Calculated properties

## Ag2SnAsSe4 (P1)
PBEsol results
mean atomic volume: 21.7 A^3/atom

## NiPdAl (P4/mbm), (1,1) superlattice
MACE-MPA-0 (machine-learned potential) results
mean atomic volume: 13.9 A^3/atom

## indium vanadate-V
PET-MAD-S 1.6 (machine-learned potential) results
mean atomic volume: 11.0 A^3/atom
experimental value: InVO4 (Cmcm): volume = 13.53 Å³/atom (diffraction)

## Hf2Zr2C3S (Cmm2), 2 + 2 superlattice
PBEsol results
mean atomic volume: 13.6 A^3/atom

## Cu3Ag3Sn2 (P21/m), (2,2) superlattice
PBEsol results
mean atomic volume: 16.1 A^3/atom

## Ag2CuNiIn4 (P-6m2), (1,1) superlattice
HSE12 results
mean atomic volume: 19.0 A^3/atom

## Zn2In2As2SeS (Pm), (2,2) superlattice
r2SCAN results
mean atomic volume: 25.0 A^3/atom

## Ti2Ru3Bi2 (R3m)
MACE-MPA-0 (machine-learned potential) results
mean atomic volume: 17.9 A^3/atom

## PbSnTe2 (R3m)
r2SCAN results
mean atomic volume: 35.3 A^3/atom

## CuAuS2F2 (P2/m), (1,1) superlattice
HSE06+D3(BJ) results
mean atomic volume: 16.4 A^3/atom

## Ta2Zr2In2AlGa (P4mm), 2 + 2 superlattice
PET-OMAD-S (machine-learned potential) results
mean atomic volume: 18.6 A^3/atom

## LaYZn2As2O2 (P4mm), (1,1) superlattice
PBEsol results
mean atomic volume: 17.6 A^3/atom

## BaWNiAs2 (I-4m2)
SevenNet-0 (machine-learned potential) results
mean atomic volume: 21.6 A^3/atom

## Zr3GaN (Cmcm)
r2SCAN results
mean atomic volume: 17.2 A^3/atom

## In4P2AsSb (I-4)
GFN1-xTB (tight binding) results
mean atomic volume: 28.6 A^3/atom

## Ga2AlInPAs3 (Pmm2), 2 + 2 superlattice
PBEsol results
mean atomic volume: 23.4 A^3/atom

## Zr4C3S (Cmmm)
r2SCAN results
mean atomic volume: 14.3 A^3/atom

## Nb3Co (Pm-3n)
r2SCAN results
mean atomic volume: 16.2 A^3/atom

## Li2MnCl4 (Cmmm)
r2SCAN results
mean atomic volume: 19.8 A^3/atom

## PdAgAuSe (Amm2), (1,1) superlattice
PET-OMAD-S (machine-learned potential) results
mean atomic volume: 17.6 A^3/atom

## wurtzite GaP (P63mc)
MACE-MPA-0+D3(BJ) (machine-learned potential) results
mean atomic volume: 20.3 A^3/atom
experimental value: GaP (F-43m): volume = 20.24 Å³/atom (diffraction)

## Fe6AlGa (Pmmn), (2,2) superlattice
PBEsol results
mean atomic volume: 11.4 A^3/atom

## SnPbSb2O4ICl (Amm2), (1,1) superlattice
MACE-MPA-0 (machine-learned potential) results
mean atomic volume: 21.3 A^3/atom

## V2Ru4ZnSi (P4/mmm), (1,1) superlattice
r2SCAN results
mean atomic volume: 13.0 A^3/atom

## MoWBC2 (Pmm2), (2,2) superlattice
optPBE-vdW results
mean atomic volume: 9.5 A^3/atom

## chalcopyrite zinc tin arsenide (I-42d)
MACE-MPA-0 (machine-learned potential) results
mean atomic volume: 26.2 A^3/atom
experimental value: volume = 25.04 Å³/atom (diffraction)

## Nb2W2C3 (C2/m)
PBEsol results
mean atomic volume: 11.7 A^3/atom

## PdNi3 (P63/mmc)
PBEsol results
mean atomic volume: 11.5 A^3/atom

## CsRbCd2Sb2 (P4mm)
PBEsol results
mean atomic volume: 34.4 A^3/atom

## Hf2ZrGeN4O2 (P4mm), (1,1) superlattice
PET-OMat-S (machine-learned potential) results
mean atomic volume: 16.6 A^3/atom

## Cr2Ru2Fe2InGa (P-4m2), 1 + 1 superlattice
N12 results
mean atomic volume: 12.9 A^3/atom

## BaMg2Sb2 (I4/mmm)
LDA results
mean atomic volume: 28.8 A^3/atom
experimental value: BaMg2Sb2 (P-3m1): volume = 31.92 Å³/atom (diffraction)